Simulation summary

At the PBE level, a (11-20) slab of ordered GaP0.5Sb0.5 (P3m1, trigonal) (6.1 Å film) shows an E_vac − E_CBM of 4.5 eV.
At the PBEsol level, a (100) slab of monoclinic InGaO3 (6.4 Å film) shows a calculated smallest valence-to-conduction band gap at the same k-point of 1.988 eV. As measured, bulk InGaO3 (β-Ga2O3 type, C2/m) has a band gap of 3.3 eV (approximate).
At the PBEsol level, a (11-20) slab of Cu2GaAlO4 (P-3m1, trigonal) (7.3 Å film) shows a calculated smallest valence-to-conduction band gap at the same k-point of 0.972 eV.
According to PBE, V(Cr)^{×} in CuCr2S4 (copper thiochromite) (I41/amd, tetragonal) (28-atom cell, from the pure elements) has a defect formation energy of 3.7 eV.
At the PBEsol level, the (010) surface of LaTaO4 (C2/c) (17.1 Å film) shows a calculated electronic band gap of 3.8 eV.
At the LDA level, a neutral Fe vacancy in VFeSb (F-43m) (24-atom cell) shows a calculated E_LUMO − E_HOMO of 0.000 eV.
According to LDA, the (001) surface of Co2GeSi (P21) (8.9 Å film) has a calculated electronic band gap of 0.0 eV.
At the PBE level, PtCoOSe (R3m, rhombohedral) (remark: without LO-TO splitting) shows a maximum zone-center phonon frequency (no LO-TO splitting) of 595 cm-1.
According to LDA, SiGeO4 (P63mc) has a ΔH_f of -2.4 eV per atom.
At the PBE level, the (101) surface of YB2C2 (P4/mbm) (8.8 Å film) shows a density of states N(E) averaged over approximately E_F ± 0.2 eV of 0.214 states/eV per atom.
At the PBEsol level, a (10-10) slab of C14 Laves phase NbFe2 (P63/mmc, hexagonal) (4.1 Å film) shows a mean NN distance of 2.436 Å, a distance between the top and bottom atomic planes of the slab of 2.707 Å and a smallest interatomic separation of 2.331 Å.
According to r2SCAN, NaBiF6 (sodium hexafluorobismuthate) (Fm-3m, cubic) (remark: doubtful) has a cell volume per atom of 19 Å^3/atom. Experimentally, NaBiF6 (R-3) has a volume of 16.36 Å³/atom (diffraction).
At the HSE06@PBE level, a (010) slab of Cd3SSeTe (Imm2, orthorhombic) (8.9 Å film) shows a calculated electronic band gap of 1.8 eV.
At the CHGNet 0.3.0 (machine-learned potential) level, trigonal tellurium (P3121, trigonal) (remark: doubtful: it relaxed to a cell whose proportions differ from the given one's by over 8%) shows a cell volume per atom of 38 Å^3/atom. Experimentally, Te (P3121) has a volume of 33.94 Å³/atom (diffraction).
At the PBEsol level, Ti(In) in NaInSe2 (R-3m, rhombohedral) (14.3% Ti) (remark: doubtful) shows a total magnetic moment per cell of 0.997 μ_B.
At the HSE03 level, Fe(W) (next to 6 S) in a sheet of W2MoS4Se2 (25% Fe) shows a total magnetic moment per cell of 2 μ_B and a maximum site-projected spin moment of 2.869 μ_B.